PbH3F in Pnma; rVV10; electron effective mass: 0.47 m0
BaTl2Se2O8 in R-3m, +3.6% [0001]/[11-20] shear strain; DFT-r2SCAN; electron effective mass: 0.61 m0
SrLi2Au2Al2 in R-3m; DFT-PBEsol; volume per atom: 20 Å3/atom
MgNi2O5 in Cmcm, spins ferromagnetic; DFT-HSE06; computed energy gap: 0.0 eV
W6PtAl in Pm-3; MACE-MPA-0 (machine-learned potential); longitudinal wave speed cL in a polycrystal: 5.272 km/s; transverse elastic wave velocity in the polycrystal: 2.634 km/s; Debye temperature ΘD from the average sound velocity: 351.6 K
TiRuCN in R3m; DFT-r2SCAN; volume per atom: 10 Å3/atom
perfluoronaphthalene (C10F8), under an applied pressure of 1.5 GPa; revPBE0; computed energy gap: 4.7 eV
CoPtAl2 in P21; DFT (LDA); density of states within about 0.2 eV of the Fermi energy: 0.752 states/eV per atom; max. atomic spin moment ms: 0.000 Bohr magnetons
Zr2TiNi2Si3 in Cmc21; r²SCAN+rVV10; computed energy gap: 0.0 eV
Sr2AuAl in R3m; DFT-PBEsol; density of states within about 0.2 eV of the Fermi energy: 0.839 states/eV per atom; mean magnitude of the group velocity on the Fermi surface: 3.661 10⁵ m/s
WInOCl4 in C2/m; rev-vdW-DF2 (remark: doubtful: the average over energy may be far from the value at the Fermi level itself, and can even change the other way); density of states within about 0.2 eV of the Fermi energy: 0.794 states/eV per atom
β-Ga2Se3 in Cc; DFT-PBEsol; direction-averaged hole mass mh (harmonic mean): 0.280 m0
In4GaP5 in I-4; DFT-HSE06; computed minimum direct energy gap: 1.609 eV [experiment: Ga0.2In0.8P (alloy, F-43m): band gap = 1.54 eV (single crystal, 300 K, direct, absorption)]
ordered CuIn0.5Al0.5S1.5Te0.25Se0.25 in P1, under an applied pressure of 1 GPa; MACE-MPA-0 (machine-learned potential); volume per atom: 21 Å3/atom
MgSn5O6 in P4mm, +1% biaxial strain in the (001) plane; r²SCAN+D3(BJ); volume per atom: 17 Å3/atom
Pt2ZnSi2 in P-3m1, under an applied pressure of 8 GPa; rVV10; density of states within about 0.2 eV of the Fermi energy: 0.325 states/eV per atom
tetragonal AgGaS2; DFT-PBEsol; direction-averaged hole mass mh (harmonic mean): 0.330 m0
Cd5STe4 in C2/m; PET-MAD-S 1.6 (machine-learned potential); volume per atom: 27 Å3/atom
WSn2S5Se in Cm; TM; computed energy gap: 0.0 eV
Ru2As3N in Pm; DFT-PBEsol; volume per atom: 15 Å3/atom
Ir4Pt5 in I4/mmm; PET-OMat-S (machine-learned potential); modulus of rigidity (Hill average): 100.5 GPa; E_Hill: 267.6 GPa; C11: 392.2 GPa; C12: 191.9 GPa; C13: 211.8 GPa; C33: 374.3 GPa
C20H8S2 in P2_1/c, under an applied pressure of 1.5 GPa; PET-OMAD-S+D3(BJ) (machine-learned potential); volume per atom: 9 Å3/atom [experiment: C20H8S2 (P21/c) at ambient pressure: volume = 10.75 Å³/atom (173 K, diffraction)]
Al3Se2 in R-3m; DFT-r2SCAN; ΔHf: -0.3 eV per atom
AlGa4NAs4 in R3m; DFT-PBEsol; volume per atom: 20 Å3/atom
Sr2CaGa2P4 in P1; DFT-r2SCAN; d_max from Ga to its first coordination shell: 2.458 Å
Ti3Cu4 in I4/mmm, -1.5% uniaxial strain along [110]; DFT-PBEsol; unit cell dimension a: 3.073 Å; unit-cell edge length c: 19.75 Å; volumetric mass density: 7.086 g/cm^3; mean distance to the closest neighbouring atom: 2.536 Å; distance from titanium to the closest atom in its first coordination shell: 2.566 Å; d_max from Ti to its first coordination shell: 3.128 Å [experiment: unstrained Ti3Cu4 (Ti3Cu4 type, I4/mmm): a = 3.12 Å]
FeTi2Ga2 in P4/mbm; DFT-PBEsol; ΔHf: -0.3 eV per atom
chalcopyrite CuGaS2 in I-42d, +1.5% axial strain in the [100] direction; PBEsol+D3(BJ); computed minimum direct energy gap: 0.763 eV [experiment: unstrained CuGaS2 (I-42d): band gap = 2.53 eV]
MnIr3Al2 in P-3m1, at 15 GPa; PBEsol+DMFT; long-time d-shell moment in the paramagnet (maximum over sites): 3.564 Bohr magnetons; max. instantaneous d moment: 3.725 Bohr magnetons
CrNi5Cu2 in I4/mmm; MACE-MPA-0 (machine-learned potential) (remark: without LO-TO splitting); highest-frequency Γ mode without LO–TO splitting: 266 cm⁻¹
stannite Cu2CdSiTe4, ε_biax = -3% in the (100) plane; DFT-HSE06; volume per atom: 27 Å3/atom
C6H9N3Se2 in P2_1; rVV10 (remark: without LO-TO splitting); highest-frequency Γ mode without LO–TO splitting: 3178 cm⁻¹